Computed values

GGA-PBEsol predicts that cubic RuVSi in F-43m has a ΔHf of -0.26 eV per atom. MACE-MPA-0 (machine-learned potential) gives cubic PbZr₃Ba₄O₁₂ in Im-3m a ΔHf of -2.99 eV per atom. LDA predicts that cubic FeTa₄S₈ in F-43m (remark: doubtful: it includes the strain energy of another functional's geometry) has a ΔHf of -1.06 eV per atom. Experiment gives SiO2 (P42/mnm) a formation enthalpy of -874.4 kJ/mol (stishovite, 298 K). GGA-PBE gives stishovite (SiO2) in P42/mnm a ΔHf of -2.59 eV per atom. MACE-MPA-0 (machine-learned potential) gives alpha-WP₂ a ΔHf of -0.39 eV per atom. GGA-PBE gives orthorhombic ZrTiPb₂O₆ in Pmm2 (remark: doubtful: it includes the strain energy of another functional's geometry) a ΔHf of -2.37 eV per atom. r²SCAN gives orthorhombic TiSnPb₂O₆ in Pmm2 a ΔHf of -2.05 eV per atom. Experimentally, Al2BeO4 (Pnma) has a formation enthalpy of -2300.8 kJ/mol (chrysoberyl, 298 K). MACE-MPA-0 (machine-learned potential) gives orthorhombic Al₂BeO₄ in Pnma a ΔHf of -3.11 eV per atom. rVV10 gives orthorhombic ReMo₃Se₈ in Pmm2 a ΔHf of -0.46 eV per atom. MACE-MPA-0 (machine-learned potential) predicts that orthorhombic Sn₂CuAu in Pnnm has a ΔHf of -0.11 eV per atom. As measured, CoLiO2 (R-3m) has a formation enthalpy of -678.1 kJ/mol (powder, 298 K, high-temperature oxide melt drop solution calorimetry). revPBE predicts that hexagonal CoLiO₂ in P6₃mc (remark: doubtful: it includes the strain energy of another functional's geometry) has a ΔHf of -1.29 eV per atom. LAK predicts that trigonal MoZr₂CN₂ in P3m1 (remark: doubtful: it includes the strain energy of another functional's geometry) has a ΔHf of -1.09 eV per atom. LDA gives HfZrO4 in Cmmm (remark: doubtful: it includes the strain energy of another functional's geometry) a ΔHf of -3.82 eV per atom. PET-OMat-S (machine-learned potential) gives monoclinic NiCo₄Si₁₀ in C2/m a ΔHf of -0.44 eV per atom. RPBE gives monoclinic SnCeO₄ in C2/c (remark: doubtful: it includes the strain energy of another functional's geometry) a ΔHf of -2.25 eV per atom. PET-OMat-S (machine-learned potential) gives orthorhombic TaTiSi₄ in Amm2 a ΔHf of -0.43 eV per atom. r²SCAN predicts that monoclinic MoZrTi₂C₄ in C2/m has a ΔHf of -0.78 eV per atom. rSCAN gives monoclinic AlGaSb₂ in Cm (remark: doubtful: it includes the strain energy of another functional's geometry) a ΔHf of -0.24 eV per atom. GGA-PBE predicts that K2TaBiO6 in P4/mmm has a ΔHf of -1.83 eV per atom. PET-OMat-S (machine-learned potential) gives cubic HgNdMgRb in F-43m (remark: not the ground state) a ΔHf of 0.12 eV per atom. PET-OMat-S (machine-learned potential) gives Zr2Ta3N5 in R-3m a ΔHf of -1.28 eV per atom. GGA-PBE predicts that orthorhombic Ta₂Se₅ in Cmmm has a ΔHf of -0.38 eV per atom. r²SCAN gives tetragonal TaHf₂LaO₈ in I-4 a ΔHf of -3.62 eV per atom. r²SCAN predicts that Sc2PdIn in F-43m has a ΔHf of -0.49 eV per atom. GGA-PBEsol predicts that monoclinic ZnHgS₂ in Cm has a ΔHf of -0.46 eV per atom. As measured, NiSi2 (Fm-3m) has a formation enthalpy of -94.2 kJ/mol (298 K). GGA-PBE gives NiSi2 in Fm-3m a ΔHf of -0.35 eV per atom. SevenNet-0 (machine-learned potential) gives cubic Ti₂YLaSe₆ in Fm-3m a ΔHf of -1.20 eV per atom. Experimentally, TaLiO3 (hexagonal, R3c) has a formation enthalpy of -1419.2 kJ/mol (298 K). GGA-PBE gives tetragonal TaLiO₃ in P4/mbm (remark: doubtful: it includes the strain energy of another functional's geometry) a ΔHf of -2.62 eV per atom. In the lab, Ta2O5 (phase not stated) shows a formation enthalpy of -2100 kJ/mol, or -3.1 eV/atom (298 K). GGA-PBE predicts that tetragonal Ta₂O₅ in I4/mmm has a ΔHf of -2.80 eV per atom. GGA-PBEsol predicts that GeHfO3 in Pm-3m (remark: doubtful) has a ΔHf of -2.25 eV per atom. rVV10 predicts that WMoS3Te in P21/m has a ΔHf of -0.70 eV per atom. GGA-PBEsol gives monoclinic Pb₂FeTaSi₂ in C2/m a ΔHf of 0.34 eV per atom.